First-principles data

Compound; Symmetry; System; Functional; Remark; Volume [Å³ per atom]; experiment
PuGa2; #191; -; r2SCAN meta-GGA; -; 20.1; -
La2YMn4Sn4; #71; P = 2 GPa; HSE06 hybrid DFT; not the ground state; 24.1; -
CoCu; Pm-3m; -; DFT-LDA; -; 10.5; -
ZnHg3STe3; Pmm2; -; r2SCAN meta-GGA; -; 31.0; -
B2Br3I3; #6; P = 2 GPa; rev-vdW-DF2; -; 29.3; -
Pt2Al3; P-3m1; -2% uniaxial strain along [11-20]; r2SCAN meta-GGA; -; 15.8; -
Ga2TeS; R3m; -3% uniaxial strain along [1-100]; PET-MAD-S 1.6+D3(BJ) (machine-learned potential); -; 25.2; -
NbPtCu4; #216; biaxial ε_∥ = +2.4%, (001) plane; SG4; -; 13.0; -
URh2Si2; I4/mmm; -; PET-OMat-S (machine-learned potential); -; 16.3; volume 16.10 Å³/atom (diffraction)
Hf4Pt2In5; #10; -; DFT (PBEsol); -; 20.5; -
Mg3RuPd2InGe2; #38; -; BEEF-vdW; -; 17.6; -
Ga6P2AsSb3; #156; biaxial ε_∥ = -1%, (0001) plane; DFT (PBEsol); -; 24.3; -
NaSrSb; #194; +1% uniaxial deformation along [1-100]; SCAN+rVV10; -; 31.4; -
In3Al2P5; #160; biaxial ε_∥ = -1%, (11-20) plane; PET-OMat-S (machine-learned potential); -; 23.8; -
double perovskite Cs2KInF6; -; -; PET-OMat-S (machine-learned potential); -; 21.0; -
ScSb; P63/mmc; -; DFT (PBEsol); -; 25.1; ScSb (Fm-3m): volume 25.05 Å³/atom (diffraction)